DFT results

At the MACE-MPA-0 (machine-learned potential) level, Ti5MoRu4 [P4/mmm] shows an average volume per atom of 14.8 Å^3/atom.

At the HSE06 level, Ru3ZnZr8 [P4/mmm] shows a N(E) within ~0.4 eV of E_F of 0.625 states/eV per atom, a Hill shear modulus of 67.83 GPa, a VRH Young's modulus of 174.2 GPa, a single-crystal elastic constant C11 of 263.7 GPa, a single-crystal elastic constant C12 of 76.09 GPa and a single-crystal elastic constant C13 of 88.16 GPa.

At the PBEsol level, SiW [P213] (under uniaxial strain of +4.5% in the [111] direction) shows an average volume per atom of 14.6 Å^3/atom.

At the optB88-vdW level, C26H18N4Ni [Cmc21] (at 1 GPa) shows a theoretical smallest valence-to-conduction band gap at the same k-point of 1.317 eV.

According to PBEsol, Al4NiRh3 [P4/mmm] (remark: without LO-TO splitting) has a top zone-centre optical mode of 413 cm⁻¹.

According to PET-OMat-S (machine-learned potential), Hg3MgS3Te [P3m1] has an average volume per atom of 28.3 Å^3/atom.

At the HISS level, InNi3Sn3 [Cm] shows a N(E) within ~0.2 eV of E_F of 0.332 states/eV per atom.

According to rev-vdW-DF2, HfS3 [Cmcm] (+2% biaxial strain in the (010) plane) has an average volume per atom of 21.2 Å^3/atom.

According to PBEsol, NbPt3 [I4/mmm] (biaxially strained by -1.2% in the (001) plane) has an average volume per atom of 15.2 Å^3/atom. Measurements on unstrained NbPt3 (P21/m) find a volume of 15.35 Å³/atom (diffraction).

According to r²SCAN, Mn [Im-3m] (pressure: 10 GPa) (remark: doubtful: it includes the strain energy of another functional's geometry) has an enthalpy difference with respect to the P63/mmc structure of -79.26 meV per atom.

At the r²SCAN level, AlGaTa2O8 [Cm] shows a mass per unit volume of 6.680 g cm⁻³, a mean NN distance of 1.880 angstrom, a cell length a of 12.32 angstrom, a length of lattice vector b of 3.801 angstrom, a lattice parameter c of 6.539 angstrom and a conventional unit-cell parameter β of 107.7 deg.

According to MACE-MPA-0 (machine-learned potential), NbPt5Zn2 [I4/mmm] (-1% biaxial strain in the (001) plane) has an average volume per atom of 15.2 Å^3/atom.